Calculated properties

Within DFT (r2SCAN), Cu2ZnGeTe4 in I-42m is found to have a volume of 27.2 A^3/atom.
zinc blende aluminium nitride ((001) in-plane biaxial strain of +2%) was studied in MEAM (force field), where its volume equals 10.5 A^3/atom. In the lab, unstrained AlN (P63mc) shows a volume of 10.43 Å³/atom (diffraction).
Within DFT (PBEsol), Pb5CdS5Se in P3m1 (+1% uniaxial strain along [0001]) is found to have a volume of 25.1 A^3/atom.
Within SevenNet-l3i5 (machine-learned potential), SrCaCl2Br2 in P-1 is found to have a volume of 31.8 A^3/atom.
ZrSSe in P3m1 (P = 1.5 GPa) was studied in DFT (LDA), where its volume equals 21.4 A^3/atom.
TiPdGe in P-62m ([11-20] axis strained uniaxially by -0.5%) was studied in DFT (PBEsol), where its volume equals 15.2 A^3/atom. In the lab, unstrained TiPdGe (P-62m) shows a volume of 15.52 Å³/atom (293 K, diffraction).
LuTiN2 in R-3m was studied in hybrid DFT (HSE06), where its volume equals 11.1 A^3/atom.
TiIr in Cmcm was studied in AM05, where its volume equals 14.5 A^3/atom. Experiment gives TiIr (P4/mmm) a volume of 15.21 Å³/atom (diffraction).
BaMgZrSe4 in P4/nbm was studied in DFT (PBEsol), where its volume equals 31.0 A^3/atom.
La2Cu4Zn2GaSn in C222 was studied in PET-MAD-S 1.6 (machine-learned potential), where its volume equals 18.7 A^3/atom.
Ta3Pd in Pm-3n was studied in DFT (r2SCAN), where its volume equals 17.3 A^3/atom.
ZrSnSe4 in P-1 was studied in vdW-DF2, where its volume equals 29.4 A^3/atom.
Within HSEsol, Hf3TiCN3 in Pmmm is found to have a volume of 11.1 A^3/atom.
Within DFT (PBEsol), Na2MgSnSe4 in I-4 (at 1 GPa) is found to have a volume of 26.9 A^3/atom.
Mg2ZnO3 in Cmc2_1 was studied in AM05, where its volume equals 11.9 A^3/atom.
Within DFT (PBEsol), SrAuBi in P6_3/mmc is found to have a volume of 28.9 A^3/atom. In the lab, it shows a volume of 28.80 Å³/atom (diffraction).
Within SCAN+rVV10, BiSb3Te6 in Pm is found to have a volume of 32.9 A^3/atom.
MgCd2ZnTe4 in Pmm2 was studied in PET-MAD-S 1.6+D3(BJ) (machine-learned potential), where its volume equals 32.4 A^3/atom.
Within DFT (PBEsol), Hg3S2Se in P-4m2 is found to have a volume of 26.5 A^3/atom.
Ba2Cu3O5 in Cmmm was studied in optPBE-vdW, where its volume equals 15.4 A^3/atom.
KNa2SbO4 in I-42m was studied in PET-OMAD-S (machine-learned potential), where its volume equals 16.4 A^3/atom.
K2NaInF6 in I4/m was studied in DFT (r2SCAN), where its volume equals 15.4 A^3/atom.
Within DFT (r2SCAN), Pt5Cu4 in I4/mmm (remark: doubtful: two programs disagree under PBEsol) is found to have a volume of 13.8 A^3/atom.
Within PET-OMat-S (machine-learned potential), Ti3PtCo2 in P4/mmm is found to have a volume of 13.9 A^3/atom.